| compound | space group | case | functional | remark | result | experiment |
|---|---|---|---|---|---|---|
| PbSi3C2Ge2 | P3m1 | - | DFT (PBEsol) | - | DOS near E_F (about ±0.2 eV) 0.144 states/eV per atom | - |
| ReSSe | - | ultrathin sheet | SCAN | - | DOS near E_F (about ±0.2 eV) 0.398 states/eV per atom | - |
| BaAg2Ga | R-3m | +1.5% biaxial strain in the (0001) plane | DFT (PBEsol) | - | out-of-plane strain ε_⊥ for the (0001) orientation -1.065 % | - |
| matlockite-type BaFI | P4/nmm | - | PBEsol+D3(BJ) | doubtful | reciprocal of the direction-averaged inverse hole effective mass 0.861 m₀ | - |
| Ta5NbRu6 | C2/m, #12 | - | r2SCAN meta-GGA | - | lattice parameter along the a axis 12.95 angstrom; b lattice parameter 4.313 angstrom; c-axis lattice parameter 8.064 angstrom; ρ 14.01 g/cm³; mean nearest-neighbour distance 2.703 angstrom; lattice parameter β (conventional cell) 122.4 ° | - |
| beta-Hg | I4/mmm, #139 | - | DFT (PBEsol) | - | DOS near E_F (about ±0.2 eV) 0.244 states/eV per atom; ⟨v_F⟩ 11.66 10⁵ m/s; second-order elastic constant C11 37.48 GPa; second-order elastic constant C12 36.47 GPa; second-order elastic constant C13 32.87 GPa; second-order elastic constant C33 32.06 GPa | - |
| Nb3W2Mo2 | Fmm2, #42 | +0.75% (001) biaxial strain | DFT (PBEsol) | - | DOS near E_F (about ±0.2 eV) 0.650 states/eV per atom; E(ε) − E(0) 1.567 meV atom⁻¹; mean biaxial stress (tension positive) 2.486 GPa | - |
| Al2PAs | Pm | - | RPBE+D3 | - | reciprocal of the direction-averaged inverse hole effective mass 0.301 m₀ | - |
| C | Fd-3m, #227 | +1.5% (111) biaxial strain | PET-OMat-S+D3(BJ) (machine-learned potential) | - | atomic volume 5.8 Å^3/atom | unstrained C (Fd-3m): volume = 5.67 Å³/atom (293 K, diffraction) |
| SrSc2HfO6 | R32, #155 | - | DFT (PBEsol) | - | enthalpy of formation -3.29 eV per atom | - |
| HfZrO4 | P-4m2, #115 | uniaxial strain ∥ [001]: -3% | MACE-MPA-0+D3(BJ) (machine-learned potential) | - | atomic volume 11.0 Å^3/atom | - |
| Pd3In2 | R-3m, #166 | - | DFT (PBEsol) | - | DOS near E_F (about ±0.2 eV) 0.415 states/eV per atom | - |
| Si | C2/m, #12 | uniaxial strain ∥ [100]: +3.6% | PET-MAD-S 1.6 (machine-learned potential) | - | atomic volume 21.5 Å^3/atom | unstrained Si (Fd-3m): volume = 20.02 Å³/atom (298 K, diffraction) |
| phenacite-type Ge3N4 | - | - | r2SCAN meta-GGA | - | atomic volume 12.4 Å^3/atom | - |
| fluorite CdF2 | - | +1.6% (111) biaxial strain | HSE06@PBE | - | computed energy gap 4.89 eV | unstrained CdF2 (Fm-3m): band gap = 7.8 eV (an indirect gap, at an unstated temperature) |
| AgCu4NiSn2 | Pm | +0.8% biaxial strain in the (010) plane | DFT (PBEsol) | - | computed energy gap 0.00 eV | - |
| GeSe | - | sheet, -2% uniaxial strain in its plane, at right angles to a shortest lattice vector | DFT-LDA | - | E_vac − E_CBM 3.68 eV | - |
| Cd2CrO4 | I4/mmm, #139 | external pressure of 10 GPa | DFT (PBE) | - | atomic volume 11.3 Å^3/atom | - |
| TiMoCoNi | F-43m, #216 | - | EAM (force field) | - | atomic volume 14.1 Å^3/atom | - |
| Hg2BiCl | R3m, #160 | - | MACE-MPA-0 (machine-learned potential) | - | softest optical mode frequency at q = 0 (negative if unstable) -30.63 1/cm | - |
| L21 YbAu2In | - | - | LDA (VWN) | - | DOS near E_F (about ±0.2 eV) 1.156 states/eV per atom; ⟨v_F⟩ 3.406 10⁵ m/s | - |
| SnPbSeTe | R3m | -2.4% uniaxial strain along [0001] | rev-vdW-DF2 | - | lattice parameter along the a axis 4.471 angstrom; c-axis lattice parameter 21.18 angstrom; ρ 7.233 g/cm³; mean nearest-neighbour distance 3.079 angstrom; shortest center-to-vertex distance in the Sn coordination polyhedron 3.028 angstrom; longest Sn bond length in the first coordination shell 3.170 angstrom | - |
| Lu2BiAlO6 | I4/m, #87 | - | DFT (PBE) | doubtful | reciprocal of the direction-averaged inverse hole effective mass 2.370 m₀ | - |
| PtAl2 | I4/mmm, #139 | - | PET-OMat-S (machine-learned potential) | - | isotropic shear modulus μ (Hill approximation) 48.09 GPa; Young's modulus (Voigt–Reuss–Hill average) 129.9 GPa; second-order elastic constant C11 166.4 GPa; second-order elastic constant C12 143.3 GPa; second-order elastic constant C13 93.02 GPa; second-order elastic constant C33 330.7 GPa | - |